DFT results

| Formula | Space group | Case | Functional | Result | lab value |
|---|---|---|---|---|---|
| MgMo2O7 | Pa-3 | - | r2SCAN+U | static permittivity 5.3 | - |
| CuCaP | P63/mmc | - | r²SCAN | volume 18.3 Å³ per atom | - |
| GaInCu2Te4 | I-4 | - | Boltzmann equation in r2SCAN | share of the lattice thermal conductivity that is tunnelling between modes at 300 K by the Boltzmann equation in r2SCAN 1.00 %; ratio of the best direction's lattice thermal conductivity to the worst's at 300 K by the Boltzmann equation in r2SCAN 1.03; lattice thermal conductivity in its worst direction at 300 K by the Boltzmann equation in r2SCAN 7.64 W/(m K); mean width of the phonons, as a share of their frequency, in r2SCAN at 300 K 1.2 %; mean lattice thermal conductivity in r2SCAN at 300 K 7.82 W/(m K) | - |
| Ni2Sc3 | R-3 | - | r²SCAN | density 4.65 g/cm³; energy above competing phases 36 meV/atom; cohesive energy 4.63 eV/atom; states at Fermi level 1.22 per eV per atom | - |
| pyrite copper disulfide | - | (1 0 0) surface | r²SCAN | work function 5.31 eV | - |
| A15 BiNb3 | - | - | r2SCAN, from the Fermi surface | mean plasma frequency 2.13 eV | - |
| AlCd4Y5 | P4/mmm | - | r²SCAN | shear modulus 34 GPa; Young's modulus 86 GPa | - |
| Ga4SbP3 | Amm2 | - | r2SCAN+rVV10 | lattice thermal conductivity in its best direction at 300 K by the Boltzmann equation in r2SCAN 33.24 W/(m K) | - |
| Pd5B2 | C2/c | - | anisotropic Eliashberg theory in r2SCAN | superconducting temperature by anisotropic Eliashberg theory in r2SCAN 0.0 K | - |
| ScAlCO | P63mc | temperature: 300 | Boltzmann equation in PET-MAD, on a structure that the potential relaxed and DFT didn't | mean lattice thermal conductivity at 300 K by the Boltzmann equation in a learned potential 25.58 W/(m K); lattice thermal conductivity in its best direction at 300 K by the Boltzmann equation in a learned potential 27.10 W/(m K); lattice thermal conductivity in its worst direction at 300 K by the Boltzmann equation in a learned potential 22.55 W/(m K); ratio of the best direction's lattice thermal conductivity to the worst's at 300 K by the Boltzmann equation in a learned potential 1.20; mean lattice thermal conductivity with one isotope of each element at 300 K by the Boltzmann equation in a learned potential 25.60 W/(m K); mean width of the phonons, as a share of their frequency, at 300 K by the Boltzmann equation in a learned potential 0.96 % | - |
| K3BS3 | P21/c | - | HSE06 | net moment 0.00 μB per atom | - |
| CuRh4Sc3 | R-3m | - | r²SCAN | bulk modulus 158 GPa | - |
| rock-salt ScP | Fm-3m | - | r²SCAN | volume 18.8 Å³ per atom | volume = 18.74 Å³/atom (diffraction) |
| In4GeSb2Te | I-42m | - | r2SCAN+rVV10 | lattice thermal conductivity along a at 300 K by the Boltzmann equation in r2SCAN 6.33 W/(m K); lattice thermal conductivity along b at 300 K by the Boltzmann equation in r2SCAN 6.33 W/(m K); lattice thermal conductivity along c at 300 K by the Boltzmann equation in r2SCAN 5.72 W/(m K); free path beyond which half of the heat is carried at 300 K by the Boltzmann equation in r2SCAN 140.1 nm; mean lattice thermal conductivity with one isotope of each element at 300 K by the Boltzmann equation in r2SCAN 6.16 W/(m K); share of the heat-carrying phonons' scattering that is by four-phonon collisions at 300 K by the Boltzmann equation in r2SCAN 19.8 % | - |
| Ni5Cs6F16 | Cmce | - | Meep, on r2SCAN with the gap of HSE06 | wire-grid extinction ratio at 365 nm 0.0 dB; wire-grid transmittance at 365 nm 97 % | - |
| Li2SiS3 | Cmc21 | - | strained cells' levels (r2SCAN, without spin-orbit coupling) | electrons' deformation potential 2.0 eV | - |